Computed values

At the r²SCAN0 level, vanadium on the hafnium site in HfLa2CaO6 [R3, #146] (1 in 4) shows a computed largest gap near E_F of 4.201 eV, a computed E_LUMO − E_HOMO of 4.201 eV, a net μ_spin per cell of 1 μ_B and a maximum site-projected spin moment of 0.858 μ_B.
At the DSH level, Cl substituting for S in LaSAt [R-3m] (1 in 8) shows a computed largest gap near E_F of 2.776 eV, a net μ_spin per cell of 1 μ_B and a maximum site-projected spin moment of 0.061 μ_B.
According to GW (G₀W₀@r²SCAN), MoLiRbO4 [Cc, #9] has a computed largest gap near E_F of 7.015 eV and a computed E_LUMO − E_HOMO of 7.015 eV.
According to r²SCANh, a Ge_Nb center in rhombohedral NbKO3 (1 in 7) has a computed largest gap near E_F of 2.983 eV and a computed E_LUMO − E_HOMO of 0.000 eV.
According to HSE, ordered Ga0.625Al0.375Sb [Cm, #8] has a computed largest gap near E_F of 1.031 eV and a computed E_LUMO − E_HOMO of 1.031 eV.
According to HSE, ordered Ge0.375Si0.625 [P2/m, #10] has a computed largest gap near E_F of 0.991 eV and a computed E_LUMO − E_HOMO of 0.991 eV.
At the TASK level, a Sb_Si center (site 2 of 2) in Pt4Ti4GeSi3 [I-42m, #121] (1 in 6) shows a computed largest gap near E_F of 1.161 eV and a computed E_LUMO − E_HOMO of 0.000 eV.
According to HSE, an Au_Ni center (site 2 of 2) in kagome-staircase V2Ni3O8 (1 in 6) (remark: doubtful: the moment doesn't fit the electron count, so bands are partly filled on this k-mesh) has a computed largest gap near E_F of 1.591 eV, a computed E_LUMO − E_HOMO of 0.000 eV, a net μ_spin per cell of 10 μ_B and a maximum site-projected spin moment of 1.713 μ_B. As measured, undoped V2Ni3O8 (Kagome staircase, commensurate antiferromagnetic state, Cmce) has a band gap of 2.35 eV (single crystal, 1.6 K, optical absorption).